Simulation summary

compound	symmetry	functional	remark	calculated bandgap [eV]	experiment
Ba8Fe8O21	P1	r²SCAN+U	-	0.60	-
HoPt7Sb2	I4/mmm	DFT-r2SCAN	4f levels left out	0.00	-
MgCd2Se3	Imm2	TASK	-	2.83	-
CsSnS3	P-1	DFT-HSE06	-	2.59	band gap = 2.44 eV (triclinic)
Li2SnS3	C2/c	DFT-r2SCAN	-	1.81	band gap = 2.38 eV (monoclinic)
BaSiTeO6	P312	HSE06 with spin-orbit coupling	-	5.28	-
AgCd2GaS4	Pmn2_1	DFT-HSE06	-	2.25	band gap = 2.15 eV (300 K)
ordered Hg0.25Cd0.75Te	I-42m	DD-RSH-CAM with spin-orbit coupling	-	1.18	Hg0.25Cd0.75Te (alloy, F-43m): optical gap = 1.15 eV (film, electrodeposited as x = 0.72, annealed at 300 C with Hg loss, optical absorption)
chalcopyrite BeSnAs2	I-42d	DFT-HSE06	-	1.32	-
BiCu3Se4	R3m	DFT-HSE06	-	0.00	-
K3GaF6	Fm-3m	DFT-HSE06	-	8.30	-
LiNdOTe	P4/nmm	r²SCAN+rVV10	4f levels left out	2.35	-
YbMg2Bi2	P-3m1	DFT-HSE06	-	0.78	band gap = 0.3 eV (powder, thermal gap from Arrhenius fit of intrinsic resistivity)
scandium vanadate	Cmcm	DFT-HSE06	-	4.63	ScVO4 (I41/amd): optical gap = 3.49 eV (77 K, lowest band of the luminescence excitation spectrum)
CaB2C2	I4/mcm	r²SCAN+rVV10	-	0.64	-
ABW-type LiZnAsO4·H2O	-	r²SCANh	-	5.04	-